The (110) surface of Ag [Fm-3m] (7.1 Å film) was studied in revPBE+D3(BJ) (remark: doubtful), where its density of states within about 0.2 eV of the Fermi level equals 0.254 states/eV per atom.
Within r2SCAN, a freestanding sheet of C [R3̄m] (1 layer thick) is found to have a work function of 4.30 eV. In the lab, C (graphene monolayer on H-terminated SiC, P63/mmc) shows a work function of 4.79 eV (monolayer, film, frequency-modulated Kelvin probe force microscopy).
Cs₂CdCl₃F [I4mm] was studied in PBE+D3(BJ), where its highest zone-centre vibration of the computed cell equals 345.9 cm⁻¹.
Within PBEsol+D3(BJ), the ordered Hg₀.₅Zn₀.₅Se₀.₅Te₀.₅ (112̄0) surface [P3m1] (d_slab = 10.8 Å) is found to have an ionization potential of 5.35 eV.
Within PBEsol, ordered MgS₀.₅Se₀.₅ [P4/mmm] is found to have a volume of 18.8 Å³/atom.
Within r2SCAN, Ge₂BiSb₃Se₈ [Cm] (remark: doubtful: it includes the strain energy of another functional's geometry) is found to have a formation energy of -0.19 eV/atom.
Within PBEsol, the (110) surface of TiNbSi4 [F222] (8.3 Å film) is found to have a mean distance to the nearest neighbour of 2.517 Å, a distance between the film's outermost nuclei of 7.215 Å and a shortest distance between two atoms of 2.485 Å.
Within PBE, the neutral hydrogen interstitial in strontium magnesium nitride (Sr₃Mg₃N₄) [P2/m] (calculated in a cell of 30 atoms) is found to have a largest shift of a host atom of 1.083 Å.
Within r2SCAN, lead at the indium position in ordered Sc₀.₂₅In₀.₂₅Al₀.₅N [I4̄] (substituted fraction x = 1/4) is found to have a lattice constant a of 4.728 Å, a lattice constant c of 9.096 Å, a mean distance from the doped site to its 4 nearest neighbours of 2.307 Å and a change in volume per atom of 1.568 %.
Within PBEsol, the Mn-Co-Ni compound MnCoNi₆ [P4/mmm] is found to have a magnetic moment of 1.08 μB/atom.
The (110) surface of Si2N2O [Cmc21] (9.4 Å film) was studied in RPBE, where its electron affinity equals 2.96 eV.
Within PBE+D3(BJ), a neutral gallium vacancy (site 2 of 2) in γ-GaSe [R3m] (biaxially strained by -1.5% in the (0001) plane, cell of 28 atoms) is found to have a mean outward shift of the defect site's first shell of neighbours of -0.370 Å and a largest shift of a host atom of 1.277 Å.
Within PBEsol, a neutral platinum vacancy in Th-Pt compound ThPt₂ [Fd3̄m] (24-atom simulation cell, Pt-rich chemical potentials) is found to have a formation energy of 2.78 eV.
Within PBEsol, the (100) surface of LaPd2Sb2 [P4/nmm] (7.0 Å film) is found to have a surface energy of 0.94 J/m2.
Within vdW-DF-C09, a neutral tellurium vacancy in ordered SnSSe₀.₅Te₀.₅ [P3m1] (calculated in a cell of 24 atoms) is found to have a density of states within about 0.4 eV of the Fermi level of 0.308 states/eV per atom.
A neutral nitrogen vacancy in ordered Hf₀.₅Zr₀.₅N [I4₁/amd] (32-atom cell, μ_i = μ_i(pure element)) was studied in PBE, where its formation energy equals 3.12 eV.